LAK predicts that the In$_{2}$Ga$_{3}$P$_{2}$As$_{3}$(010) surface in Imm2, no. 44 (film thickness 8.1 Å) has an electron affinity χ of 3.93 eV.

PBEsol gives a neutral oxygen interstitial (O$_{i}$) in In$_{2}$GaPAs$_{2}$ in P-4m2, no. 115 (periodic cell with 24 atoms) a largest atomic shift in the host crystal of 0.453 Å.

r²SCAN predicts that In$_{2}$Al$_{2}$PAs$_{3}$ in Pmm2, no. 25 has a V/N of 24.8 Å^3/atom.

r²SCAN gives the rocksalt germanium carbide(001) surface in Fm-3m, no. 225 (film thickness 15.2 Å) a density of electronic states g(E) within roughly 0.2 eV on either side of the Fermi level of 0.378 states/eV per atom.

PBEsol gives Zr substituting for Hf (next to 3 C and 3 N) in Hf2CN in R-3m (25% Zr) a density of electronic states g(E) within roughly 0.4 eV on either side of the Fermi level of 0.241 states/eV per atom.

PBEsol gives Cd substituting for Ag in AgCuS in Cmcm (1 in 8) a lattice constant a of 3.877 Å, a lattice parameter b of 6.731 Å, a lattice parameter c of 8.028 Å, an average distance from the dopant site to its 2 nearest neighbors of 2.699 Å and a change in average atomic volume of -1.019 %.

LDA gives a 2D sheet of BiSb$_{3}$Se$_{2}$Te$_{4}$ in Pm, no. 6 (2L) a calculated band gap E$_{g}$ of 0.35 eV.

PBE predicts that substitutional carbon (C$_{Ge}$) in germanium-I (substitution level 1/32) has a substitutional energy of 2.21 eV.

PBEsol predicts that Li$_{2}$NbBiO$_{6}$ in R-3, no. 148 has a conduction-band effective mass of 0.70 m₀.

revPBE gives CoNiIn$_{2}$ in P4/mmm, no. 123 a magnetic moment per atom of 0.19 μB/atom.

r2SCAN+D4 predicts that Cd$_{2}$TeSe in Pmc2$_{1}$, no. 26 has a calculated band gap E$_{g}$ of 1.07 eV.

PBE predicts that the (110) surface of zinc-blende InP in F-43m (4.2 Å film) has a γ$_{surf}$ of 0.46 J m⁻². Measurements on it find a surface energy of 0.86 J/m² ((110) face, fracture surface energy).

r²SCAN predicts that the (010) surface of ThReB4 in Cmmm (4.8 Å film) has a WF of 3.26 eV.

PBE predicts that InBiTaSbO8 in Cm has an E$_{form}$ of -1.67 eV/atom.

RPBE gives zinc on the gallium site (Zn$_{Ga}$) in Sr$_{2}$GaAl$_{2}$Ge in Pmm2, no. 25 (substitution level 1/4) a density of electronic states g(E) within roughly 0.4 eV on either side of the Fermi level of 0.421 states/eV per atom.

LDA gives the CsCl-type nickel monoaluminide(110) surface (film thickness 6.1 Å) (remark: doubtful: it includes the strain energy of another functional's geometry) a γ$_{surf}$ of 2.00 J m⁻².

PBE0@PBE gives BaMg$_{2}$P$_{2}$ in P-3m1, no. 164 a calculated minimum direct band gap of 3.204 eV.

r2SCAN+D3(BJ) gives phosphorus on the selenium site (P$_{Se}$) (next to 2 Hf and 1 Pt) in HfPtS$_{2}$Se$_{2}$ in Pm, no. 6 (substitution level 1/8) a substitutional energy of 1.94 eV.

PET-OMat-S (machine-learned potential) gives Fe$_{6}$SnGe$_{2}$Si$_{3}$ in P3m1, no. 156 an E$_{form}$ of -0.19 eV/atom.

LDA gives a neutral iridium monovacancy (V$_{Ir}$) in Ir$_{2}$Pb$_{2}$O$_{7}$ pyrochlore (periodic cell with 44 atoms) (remark: doubtful: the moment doesn't fit the electron count, so bands are partly filled on this k-mesh) a calculated gap between the highest occupied and lowest unoccupied levels of 0.000 eV.

PBE gives the rosiaite-type calcium metaantimonate(11-20) surface (film thickness 10.6 Å) a γ$_{surf}$ of 1.19 J m⁻².

PBE+D3(BJ) gives HfPt2SeS4Te in Cm (remark: doubtful) a density of electronic states g(E) within roughly 0.4 eV on either side of the Fermi level of 0.197 states/eV per atom.

Stillinger-Weber (force field) predicts that Hg₂Cd₆SeSTe₆ in R3m has a bulk modulus of 46 GPa.

PBEsol gives the half-Heusler ScNiSb(110) surface (film thickness 8.5 Å) an ionization energy of 3.90 eV.

PBEsol gives the GaAl$_{5}$(100) surface in C2/m, no. 12 (film thickness 6.0 Å) a γ$_{surf}$ of 1.09 J m⁻².

r²SCAN predicts that aluminum on the indium site (Al$_{In}$) in InGaNAs in I2$_{1}$2$_{1}$2$_{1}$, no. 24 (substitution level 1/8) has a substitutional energy of -1.13 eV.

PET-OMat-S (machine-learned potential) gives MnFeTe$_{2}$ in P-3m1, no. 164 an E$_{form}$ of -0.03 eV/atom.

PET-OMAD-S (machine-learned potential) predicts that Hf3Nb2C5 in R-3m has a bulk modulus of 250 GPa.

r²SCAN gives MgCdZnO$_{3}$ in Cmc2$_{1}$, no. 36 (remark: doubtful: it includes the strain energy of another functional's geometry) an E$_{form}$ of -1.86 eV/atom.

r²SCAN predicts that rhodium on the palladium site (Rh$_{Pd}$) in palladium diselenide in Pa-3, no. 205 (substitution level 1/8) has a substitutional energy of -0.56 eV.

PBEsol gives the fcc copper(110) surface (film thickness 6.3 Å) an avg. NN distance r$_{NN}$ of 2.463 Å, a separation of the film's two opposite outermost atomic planes of 4.907 Å and a smallest interatomic separation of 2.454 Å.

GLLB-SC gives a 2D sheet of β-gallium monoselenide in P6$_{3}$/mmc, no. 194 (1 monolayer) a calculated band gap E$_{g}$ of 3.28 eV. Measurements on GaSe (P63/mmc) find an optical gap of 3.3 eV (nanostructure, 1 layer, cathodoluminescence).